## Ag2 Si2 Zn1 in #12
vdW-DF2 results
remark: doubtful: this method may have relaxed the cell to another structure than the given one
enthalpy of formation: 0.3 eV/atom

## C4H6I2N2Zn in Cmcm, at 8 GPa
HSE06+D3(BJ) results
remark: without LO-TO splitting
maximum zone-center phonon frequency (no LO-TO splitting): 3322 cm^-1

## C5H4N2Se2 in P21/m, -1% biaxial strain in the (010) plane
r2SCAN+D3(BJ) results
mean atomic volume: 12 Å^3/atom

## In3 Pu1 in #221
MACE-MPA-0 (machine-learned potential) results
remark: not the ground state
isotropic aggregate VP: 3.187 km/s
transverse wave speed cT in a polycrystalline solid: 1.906 km/s
Debye temperature derived from elastic moduli: 213.7 K

## GdSn3 in P4/mmm, -1% uniaxial strain along [110]
CHGNet 0.3.0 (machine-learned potential) results
mean atomic volume: 26 Å^3/atom
observed: unstrained GdSn3 (Pm-3m): volume = 25.46 Å³/atom (diffraction)

## Co7 Cu1 Nb3 Ti1 in #160, -3% uniaxial strain along [11-20]
r2SCAN results
calculated band gap: 0.0 eV

## Ag1 Zn5 in #123
HSE06 results
wavenumber of the lowest-lying optical phonon at the Brillouin zone centre (negative if imaginary): 55.59 cm^-1

## Ag2 Be1 Ge1 Te4 in #40
PET-MAD-S 1.6 (machine-learned potential) results
bulk elastic modulus: 43 GPa

## Cu1 Fe1 Hf4 P2 in #6, +2% uniaxial strain along [001]
PBEsol results
calculated band gap: 0.0 eV

## Ga1 I1 Y1 in #164
rev-vdW-DF2 results
density of states N(E) averaged over approximately EF ± 0.2 eV: 0.223 states/eV per atom

## Bi1 Pd6 Sc1 in #123
HSE06 results
calculated band gap: 0.0 eV

## As3 Rb1 Zn4 in #123, +0.5% biaxial strain in the (001) plane
PBEsol results
lattice constant a: 4.155 Å
lattice parameter c: 10.17 Å
density: 5.405 g/cm^3
mean nearest-neighbour distance: 2.649 Å
shortest As–X distance (X in the first shell): 2.492 Å
largest As–ligand distance in the first coordination shell: 2.627 Å
observed: unstrained As3 Rb1 Zn4 (P4/mmm): a = 4.171, c = 10.355 Å (200 K, diffraction)

## cubic strontium stannate, +3% biaxial strain in the (111) plane, other dimensions held
HSE03 results
calculated band gap: 2.0 eV
observed: unstrained SrSnO3 (perovskite, Pnma): optical gap = 4.06 eV

## S6 Se2 Sn3 Ti1 in #166
r2SCAN+rVV10 results
electron effective mass: 0.51 m_0

## Ca5 Pt4 in #12, +1.5% biaxial strain in the (001) plane
r2SCAN-L results
remark: doubtful: the k-mesh, or the interpolation on it, may be too coarse
density of states N(E) averaged over approximately EF ± 0.2 eV: 0.278 states/eV per atom

## Cd5S2SeTe2 in R-3m
PBEsol results
mean atomic volume: 23 Å^3/atom

## Ir3 Ta1 in #166
MACE-MPA-0 (machine-learned potential) results
remark: without LO-TO splitting
maximum zone-center phonon frequency (no LO-TO splitting): 191 cm^-1

## Pt5Zn3 in Cmmm, -1% uniaxial strain along [001]
r2SCAN results
calculated band gap: 0.0 eV

## LiRuSe3 in R-3
SevenNet-l3i5 (machine-learned potential) results
remark: without LO-TO splitting
maximum zone-center phonon frequency (no LO-TO splitting): 283 cm^-1

## Al2 Ta1 in #181
r2SCAN results
density of states N(E) averaged over approximately EF ± 0.2 eV: 0.600 states/eV per atom

## Al2 Mg1 Ni5 in #139
r2SCAN results
density: 6.591 g/cm^3
mean nearest-neighbour distance: 2.441 Å
lattice constant a: 3.945 Å
lattice parameter c: 12.04 Å
Ni-site bond length averaged over the 12 nearest neighbours: 2.590 Å

## titanium aluminum carbide 312 (Ti₃AlC₂) in #194, -3% biaxial strain in the (11-20) plane, other dimensions held
r2SCAN results
density of states N(E) averaged over approximately EF ± 0.4 eV: 0.281 states/eV per atom
E_strained − E_unstrained: 32.18 meV atom⁻¹
avg. in-plane stress (+ = tension): -14.53 GPa

## L12 yttrium trialuminide
PET-OMAD-S (machine-learned potential) results
wavenumber of the lowest-lying optical phonon at the Brillouin zone centre (negative if imaginary): 157.7 cm^-1

## Co2 In1 Y1 in #194
vdW-DF-cx results
net magnetic moment μ: 0.4 μ_B/atom